Within HSE06, the (100) surface of In3PAs2 (Imm2) (8.5 Å film) is found to have a calculated band gap of 1.67 eV. Experimentally, bulk In3PAs2 (alloy, F-43m) has a band gap of 0.7 eV (0 K, transmission edge and photoluminescence).
YNbSn (P4/nmm) was studied in MS1, where its calculated band gap equals 0.00 eV.